Calculated properties

B2 W₀.₅Mo₀.₅, +1.5% (001) biaxial strain by DFT (PBE) → theoretical density 14.31 g/cm^3, average nearest-neighbor distance 2.763 angstrom, minimum first-shell distance around W 2.763 angstrom, maximum first-shell W–neighbour separation r_max 2.763 angstrom, strain component in the direction normal to (001) -1.012 %
BaHgF₄ (space group R3̄m) by PET-MAD-S 1.6 (machine-learned potential) → Hill shear modulus 9.29 GPa, polycrystalline Young's modulus (Hill) 26.71 GPa, C11 77.88 GPa, C12 72.92 GPa, C13 59.73 GPa, C33 104.5 GPa
Sr₂CoGeSi₂ (space group Fmmm) by DFT (PBE) → E_f -0.4 eV per atom
MnFe₂Ni₃ (space group P4/mmm) by PET-OMat-S (machine-learned potential) → lowest zone-center optical phonon frequency (negative if imaginary) 109.7 cm-1
Sn₄GeSi₇ (space group Cm) by r²SCAN+rVV10 → electronic density of states near the Fermi level (within about 0.4 eV) 0.111 states/eV per atom
ordered Ga₀.₅Al₀.₅P (space group P3m1) by DFT (PBEsol) → volume 20 A^3/atom
InScO3 (space group R-3c) by SevenNet-0 (machine-learned potential) → bulk elastic modulus 145 GPa
SnSi₁₁ (space group P4̄m2), +3% (001) biaxial strain by DFT (PBEsol) → a-axis lattice constant 4.023 angstrom, c 16.15 angstrom, theoretical density 2.717 g/cm^3, average nearest-neighbor distance 2.407 angstrom, minimum first-shell distance around Si 2.389 angstrom, maximum first-shell Si–neighbour separation r_max 2.555 angstrom
RuNi (space group P4/mmm), uniaxially strained by +3% along [100] by PET-OMat-S (machine-learned potential) (remark: without LO-TO splitting) → top zone-centre optical mode 228 cm-1
Sr₂ScBiO₆ (space group P4/mmm), cell parameters taken from Sr₂ScNbO₆ by DFT (PBE) → average nearest-neighbor distance 2.168 angstrom, average distance from the Bi site to its 6 nearest neighbors 2.035 angstrom
LiAlO2 (space group P63/mmc) by vdW-DF-C09 → volume 10 A^3/atom [measured: LiAlO2 (P41212): volume 10.43 Å³/atom (345 K, diffraction)]
ordered Ta₀.₂₅Nb₀.₇₅N (space group Pmm2), +1.5% (001) biaxial strain by DFT (PBEsol) → a-axis lattice constant 2.977 angstrom, length of lattice vector b 5.809 angstrom, c 5.031 angstrom, theoretical density 9.845 g/cm^3, average nearest-neighbor distance 2.220 angstrom, minimum first-shell distance around Ta 2.211 angstrom
SrMgHfTiO₆ (space group Pmm2) by DFT (PBE) (remark: doubtful) → harmonic mean of the directional hole effective masses 1.721 mₑ
Co₂GaAl₂ (space group P3m1) by DFT (PBEsol) → E_f -0.4 eV per atom
Li₃SbNi₂O₆ (space group C2/m), ordered C2/m structure with 56% unlike-atom pairs by LDA+U → total magnetic moment per atom 0.3 Bohr magnetons per atom
Li2CdSnS4 (space group Pmn21), -1.5% biaxial strain in the (010) plane by SevenNet-0 (machine-learned potential) → volume 23 A^3/atom [measured: unstrained Li2CdSnS4 (Pmn21): volume 22.48 Å³/atom (296 K, diffraction)]